Computed values

PBEsol gives AsK2Mg2P in P21/m (2 + 2 superlattice) an ε∞ (isotropic average) of 6.504, a mean phonon thermal conductivity κph at a temperature of 300 K of 3.127 W/(m K), a direction-averaged lattice contribution to the thermal conductivity at 300 K with every element isotopically pure of 3.160 W/(m K) and a mean long-wavelength refractive index of 2.550.
WC predicts that Al4ScY in F-43m has a density of states within about 0.2 eV of the Fermi energy of 0.636 states/eV per atom.
r2SCAN+SOC predicts that molybdenum mononitride in P63/mmc (+1.2% biaxial strain in the (11-20) plane) has a density of states within about 0.2 eV of the Fermi energy of 0.362 states/eV per atom, a strain energy of 6.929 meV/atom and an average in-plane stress (σxx + σyy)/2 (tensile > 0) of 9.101 GPa.
PBEsol predicts that K3InP2 in Ibam (remark: doubtful) has a low-frequency dielectric constant of 14.2.
PBEsol gives AlIn2N5Y2 in R-3m a lowest zone-center optical phonon frequency (negative if imaginary) of 76.57 1/cm.
PET-OMAD-S (machine-learned potential) gives calcium monotelluride in P63/mmc an atomic volume of 38.6 A^3/atom. In the lab, CaTe (Fm-3m) shows a volume of 31.93 Å³/atom (diffraction).
PET-OMAD-S (machine-learned potential) gives CdGa6W3Zn2 in Fmmm a formation energy of 0.12 eV/atom.
PBEsol predicts that Mg6NZn2 in Fm-3m has a bulk resistivity at room temperature of 9.6 uOhm cm.
HSE06 predicts that Ba8P2PdPt in C2/m has a calculated energy band gap of 0.00 eV.
LDA gives InLa2SbTe6 in Cm a formation energy of -0.78 eV/atom.
HSE06 gives Hf3TaAl2C2 in P3m1 a formation energy of -0.76 eV/atom.
PET-OMAD-S+D3(BJ) (machine-learned potential) gives Cu2InAlTe4 in I-42m an atomic volume of 27.3 A^3/atom.